According to EAM (force field), Fe2CoNi in P2/m ((100) biaxial strain, ε = -1.6%) has a volume of 11 Å³/atom.

According to PBE+D3, Sn4SSe5Te2 in P3m1 ((0001) biaxial strain, ε = +3%) has a volume of 28 Å³/atom.

According to MACE-MPA-0 (machine-learned potential), BiRu2AsO6 in R3 ((0001) biaxial strain, ε = +0.5%) (remark: doubtful: it relaxed to a cell whose proportions differ from the given one's by over 8%) has a volume of 13 Å³/atom.

At the SevenNet-0 (machine-learned potential) level, In2AlAs3 in P3m1 shows a volume of 28 Å³/atom.

According to PBEsol, MnZnSe2 in P3m1 ((11-20) biaxial strain, ε = -2.4%) has a volume of 23 Å³/atom.

According to PET-OMat-S (machine-learned potential), TaNb4N5 in P-6m2 ((0001) biaxial strain, ε = +0.5%) has a volume of 11 Å³/atom.

At the PBE level, Sr2ZrNbO6 in P4/mmm (under 1.5 GPa pressure) shows a volume of 14 Å³/atom.

According to r2SCAN, Ge3SiO8 in C2/m has a volume of 9 Å³/atom.

At the PET-MAD-S 1.6 (machine-learned potential) level, MgZnCu in Imma shows a volume of 15 Å³/atom.

According to LDA, Ga2AlPAs2 in Imm2 (-1.2% uniaxial strain along [001]) has a volume of 21 Å³/atom.

At the LDA level, tungsten monocarbide in R3m ((0001) biaxial strain, ε = -1.2%) shows a volume of 10 Å³/atom. In experiments on unstrained WC (P-6m2), the volume is 10.38 Å³/atom (300 K, diffraction).

According to PBEsol, Sc2InAl2N5 in R-3m has a volume of 10 Å³/atom.